{"compound": "tetragonal ordered CdSe0.5S0.5", "space_group": "P-4m2", "method": "r2SCAN+rVV10", "density [g/cm³]": 5.23, "energy above competing phases [meV/atom]": 7, "cohesive energy [eV/atom]": 2.86}
{"compound": "cubic La3Au3Bi4", "space_group": "I-43d", "method": "HSEsol", "energy of formation [eV/atom]": -0.98}
{"compound": "rhombohedral La2Hg3O6", "space_group": "R-3c", "method": "r2SCAN", "energy of formation [eV/atom]": -1.89}
{"compound": "thortveitite-type Cd2As2O7", "space_group": "C2/m", "method": "r2SCAN+rVV10, without spin-orbit coupling, over all directions", "mean electron mass [m_e]": 0.31}
{"compound": "monoclinic AgCdInS3", "space_group": "Cm", "system": "(001) surface plane", "method": "r2SCAN+rVV10", "surface energy [J/m2]": 0.58}
{"compound": "zircon ScVO4", "system": "substitutional zinc impurity at the scandium site (Zn_Sc)", "method": "the study of a defect (r2SCAN, along one configuration coordinate)", "width of the defect's emission band at half its height, at 300 K [eV]": 0.55, "defect's Huang-Rhys factor": 9.9}
{"compound": "tetragonal Cs3Sr2H7", "space_group": "I4/mmm", "method": "an estimate of Ce³⁺'s light (PBEsol ΔSCF and a learned potential's force constants)", "estimated Stokes shift of Ce³⁺ [eV]": 0.32, "estimated width of each of Ce³⁺'s two emission bands at 300 K [meV]": 337}
{"compound": "cubic ordered Sr0.5Ca0.5Al2", "space_group": "F-43m", "method": "r2SCAN", "net moment [μB/atom]": 0.00}
{"compound": "Sr4GeAs4", "space_group": "P-43n", "system": "(211) surface", "method": "r2SCAN+rVV10", "remark": "may be polar", "surface energy [J/m2]": 1.02}
{"compound": "monoclinic HfV3O9", "space_group": "Cc", "method": "r2SCANh", "volume [Å³/atom]": 16.7}
{"compound": "Ac3Rh2", "space_group": "R-3c", "system": "(11-23) surface", "method": "r2SCAN", "surface energy [J/m2]": 0.82}
{"compound": "orthorhombic PrGeSi", "space_group": "Imma", "system": "(103) surface plane", "method": "r2SCAN", "surface energy [J/m2]": 0.70}
{"compound": "orthorhombic Y3GaO6", "space_group": "Cmc2_1", "system": "(110) surface plane", "method": "r2SCAN", "surface energy [J/m2]": 1.12}
{"compound": "ZrNiSi", "space_group": "Pnma", "system": "(112) surface, no spin", "method": "r2SCAN", "work function [eV]": 4.10}
{"compound": "Nb5Ru", "space_group": "Cmmm", "system": "(131) surface", "method": "r2SCAN", "surface energy [J/m2]": 2.44}
{"compound": "triclinic AgZn3InS5", "space_group": "P1", "method": "HSE06 with spin-orbit coupling where it matters, at 300 K", "density-of-states mass of the holes in HSE06 [mₑ]": 1.36}
{"compound": "orthorhombic ScGeTe4", "space_group": "Cmc2_1", "system": "(010) surface plane", "method": "r2SCAN+rVV10", "work function [eV]": 5.10}
{"compound": "cubic Zr6Ni16Al7", "space_group": "Fm-3m", "method": "r2SCAN", "net moment [μB/atom]": 0.00}
{"compound": "Dy3CrO6", "space_group": "R-3", "method": "r2SCAN", "volume [Å³/atom]": 13.4}
{"compound": "LiAlS2", "space_group": "Pna21", "method": "r2SCAN+rVV10", "density [g/cm³]": 2.08, "energy above competing phases [meV/atom]": -77, "cohesive energy [eV/atom]": 4.35}
{"compound": "tetragonal Hg4ZnTeS4", "space_group": "I-4m2", "method": "r2SCAN+rVV10", "share of the equilibrium shape on {001} [%]": 29.5}
{"compound": "hexagonal perovskite Ba5Ta4O15", "system": "(0001) surface plane", "method": "r2SCAN", "semilocal electron affinity [eV]": 1.48, "semilocal ionisation energy [eV]": 5.18}
{"compound": "β-CdP2", "system": "helium in an interstitial position (He_i)", "method": "r2SCAN", "binding energy of one added He atom [eV]": -0.43, "volume that one added He atom takes up [Å³]": 3.2, "change of the cell's net moment with one He atom added [μB]": 0.00}
{"compound": "monoclinic Sr2FeTaO6", "space_group": "P2_1/c", "system": "(001) surface plane", "method": "r2SCAN+U", "adsorption energy of CO on a metal or metalloid ion [eV]": -0.56}
{"compound": "Ag2HgSiTe4", "space_group": "I-42m", "system": "Rh on Ag's site", "method": "the study of a defect (r2SCAN+rVV10, along one configuration coordinate)", "width of the defect's emission band at half its height, at 300 K [eV]": 0.21, "defect's Huang-Rhys factor": 9.1}
{"compound": "tetragonal Ti4TaN4", "space_group": "I4/m", "method": "r2SCAN", "volume [Å³/atom]": 10.6}
{"compound": "orthorhombic Nb3GaC", "space_group": "Cmcm", "method": "r2SCAN", "volume [Å³/atom]": 14.9}
{"compound": "trigonal LaFeTeO6", "space_group": "P-31c", "method": "r2SCAN", "net moment [μB/atom]": 0.00}
{"compound": "triclinic Hg8Cd7TcTe8S8", "space_group": "P1", "method": "r2SCAN", "remark": "the magnetic order is undecided", "largest atomic moment [μB]": 3.34, "magnetisation [T]": 0.00, "size of the spin polarisation at Fermi level [%]": 0.00, "lead of parallel spins over the best other order [meV per magnetic atom]": -2}
{"compound": "cubic Tl2Mn2O7", "space_group": "Fd-3m", "method": "r2SCAN", "remark": "the magnetic order is undecided", "largest atomic moment [μB]": 2.56, "magnetisation [T]": 0.57, "lead of parallel spins over the best other order [meV per magnetic atom]": 5, "experimental value": "ordered moment = 2.907 μB (for Mn, neutron powder diffraction), saturation magnetisation = 0.4 T"}
{"compound": "monoclinic Cs2TeSe4", "space_group": "C2/m", "method": "r2SCAN+rVV10", "density [g/cm³]": 4.79, "energy above competing phases [meV/atom]": -15, "cohesive energy [eV/atom]": 2.90}
{"compound": "MgBeSe2", "space_group": "I-42d", "method": "DD-RSH-CAM with spin-orbit coupling", "calculated excess of the least direct gap over the band gap by DD-RSH-CAM [eV]": 0.00}